First-principles data

With optB88-vdW, we obtain for rock salt mercury(II) selenide in #225 (at 3 GPa) a volume of 23.3 Å^3/atom. Experimentally, HgSe (F-43m) at ambient pressure has a volume of 28.07 Å³/atom (diffraction).
Calculations on Nb2WSi3C6 in #156 with DFT-PBEsol yield a volume of 11.9 Å^3/atom.